Calculated properties

| Crystal | Symmetry | Case | expt. | Functional | Remark | Result |
|---|---|---|---|---|---|---|
| stannite copper cadmium tin selenide | #121 | - | band gap = 0.89 eV | HSEsol | - | calculated least direct gap 0.65 eV |
| AlB2-type terbium diboride | - | - | volume = 12.20 Å³/atom (diffraction) | PBEsol | - | volume 12 Å³/atom |
| ottemannite ditin trisulfide | - | - | volume = 23.28 Å³/atom (diffraction) | r2SCAN+rVV10 | - | volume 24 Å³/atom |
| Nd3Ga3Ge2O10S3 | #190 | r2SCAN-optimized structure | - | r2SCAN with independent particles and HSE06's gap, where absorption reaches 1 per μm | 4f levels left out | calculated optical gap 4.64 eV |
| Cs2Ba3(P2O7)2 | #19 | - | volume = 17.60 Å³/atom (296 K, diffraction) | revPBE+D3 | - | volume 18 Å³/atom |
| NdAlGe | #109 | - | - | HSE06+D3 | - | volume 21 Å³/atom |
| GdNi | #63 | - | formation enthalpy = -60.6 kJ/mol (powder, direct synthesis calorimetry) | BEEF-vdW, with its ensemble's spread | - | formation energy -0.4 eV/atom |
| α-beryllium dichloride | #72 | - | volume = 22.58 Å³/atom (diffraction) | revPBE+D3 | - | volume 22 Å³/atom |